First-principles data

Ga1 N2 Sc1 (#156)
functional: r2SCAN
CBM effective mass: 0.27 m_0

Ca2Fe2OS2F2 (I4/mmm), on the lattice of Sr2Fe2OS2F2
functional: PBEsol
remark: doubtful
N(E) within ~0.2 eV of E$_{F}$: 0.545 states/eV per atom
spin polarization P close to the Fermi level: -30.39 %

3C-AlN, ε$_{biax}$ = -1.6% in the (110) plane
functional: PBE
low-frequency dielectric constant: 8.4
experiment: AlN (F-43m): static permittivity = 8.07 (film, from the ellipsometric dielectric function)

B2 In1 N3 (#36), ε$_{biax}$ = +1.5% in the (100) plane
functional: PBE+D4
calculated smallest direct gap: 0.525 eV

Mo1 N2 Zr1 (#166), +3% axial strain in the [1-100] direction
functional: PBE
c-axis lattice parameter: 14.88 Å
calculated density: 7.993 g/cm^3
mean nearest-neighbour distance: 2.227 Å
shortest bond length from Zr to its first coordination sphere: 2.237 Å
distance from zirconium to the furthest atom in its first coordination sphere: 2.265 Å
average lateral strain: -1.122 %

Mn1 S3 Sn1 (#160)
functional: LDA
N(E) within ~0.2 eV of E$_{F}$: 0.466 states/eV per atom
spin polarization P close to the Fermi level: -68.51 %
maximum local spin moment: 2.705 μ_B

Hf4TaN5 (I4/mmm)
functional: PBEsol
remark: doubtful: it includes the strain energy of another functional's geometry
heat of formation: -1.77 eV per atom

B1 In1 P2 (#160), -3.6% biaxial strain parallel to (0001), zero out-of-plane strain
functional: LDA
N(E) within ~0.2 eV of E$_{F}$: 0.223 states/eV per atom
mean Fermi speed: 5.032 10⁵ m/s
elastic strain energy: 26.17 meV/atom
average in-plane normal stress (+ tensile, − compressive): -6.496 GPa

Fe2AuNi (P2/m)
functional: optB88-vdW
N(E) within ~0.2 eV of E$_{F}$: 0.884 states/eV per atom
mean Fermi speed: 3.341 10⁵ m/s
spin polarization P close to the Fermi level: -63.14 %
maximum local spin moment: 2.705 μ_B

trigonal Te (P3221), -1.5% uniaxial strain along [1-100]
functional: PBE+D3(BJ)
wavenumber of the lowest-lying optical phonon at the Brillouin zone centre (negative if imaginary): 79.02 cm⁻¹

Al1 Ga3 N2 P2 (#35)
functional: PET-MAD-S 1.6 (machine-learned potential)
compression modulus: 119 GPa

Co2 Fe2 Ni1 (#12)
functional: EAM (force field)
V/N: 11.2 Å3/atom

In1 Te1 (#187)
functional: LDA
V/N: 33.4 Å3/atom
experiment: In1 Te1 (Fm-3m): volume = 29.22 Å³/atom (diffraction)

Mg4 O8 Si1 Sn1 (#156), +0.5% axial strain in the [0001] direction
functional: revTPSS
harmonic mean of the directional hole effective masses: 3.243 m_0
elastic strain energy: 0.192 meV/atom
uniaxial stress (tension positive): 1.328 GPa

Bi1 O1 S2 Sc1 (#129)
functional: r2SCAN+D3(BJ)
remark: doubtful: the k-points may have missed a band edge, or a crossing of bands
CBM effective mass: 0.21 m_0

Nb1 S2 Se2 Sn1, two-dimensional structure
functional: LDA
heat of formation: -0.60 eV per atom

Nb1 S8 V1 W2 (#25), ε$_{biax}$ = -1.6% in the (010) plane
functional: r2SCAN+D3(BJ)-ATM
net magnetic moment μ: 0.15 Bohr magnetons per atom

CdZnS2 (R3m)
functional: PBEsol
V/N: 21.9 Å3/atom

Cl4 K2 Pt1 (#123)
functional: PET-OMAD-S (machine-learned potential)
V/N: 28.5 Å3/atom
experiment: volume = 29.23 Å³/atom (diffraction)

Sr2HfTiO6 (P4/mmm)
functional: PBE
remark: doubtful
CBM effective mass: 0.68 m_0

Al1 Ga1 P2 (#156), -0.5% axial strain in the [0001] direction
functional: PBE+D3(BJ)
CBM effective mass: 0.29 m_0

Ga2AsBi (P-4m2)
functional: PBEsol
heat of formation: -0.08 eV per atom

Mo1 S2 Se2 W1 (#187), ε$_{biax}$ = +2% in the (0001) plane
functional: PBE+D3(BJ)
perpendicular strain ε$_{⊥}$ along the (0001) normal: -0.691 %

As2 Ga2 In1 P1 (#156), +3% strain along the [11-20] axis, no transverse cell relaxation
functional: PBE
elastic strain energy: 6.954 meV/atom
uniaxial stress (tension positive): 2.967 GPa

K2In2IClBr2 (P4mm)
functional: PBEsol
remark: doubtful
CBM effective mass: 0.34 m_0

Al1 N4 Sc3 (#215), -1.5% axial strain in the [110] direction
functional: PBEsol
harmonic mean of the directional hole effective masses: 2.090 m_0
elastic strain energy: 1.408 meV/atom
uniaxial stress (tension positive): -2.251 GPa

Cd5 S1 Se2 Te2 (#160), +1% axial strain in the [0001] direction
functional: SevenNet-0 (machine-learned potential)
elastic strain energy: 0.439 meV/atom
uniaxial stress (tension positive): 0.450 GPa

As3 Ga4 P1 (#215)
functional: CHGNet 0.3.0 (machine-learned potential)
compression modulus: 52 GPa

Cu2 I1 P1 (#187), at 3 gigapascals
functional: PBE+D3(BJ)
V/N: 20.8 Å3/atom

Pr1 Sb1 Te1 (#129)
functional: PBE
heat of formation: -1.21 eV per atom

Ge3N4 (P31c), at 16 GPa
functional: PBEsol
V/N: 11.5 Å3/atom

Mo3 N2 W1 (#44), ε$_{biax}$ = -1.6% in the (100) plane
functional: PBE
distance from nitrogen to the furthest atom in its first coordination sphere: 2.142 Å
perpendicular strain ε$_{⊥}$ along the (100) normal: 0.909 %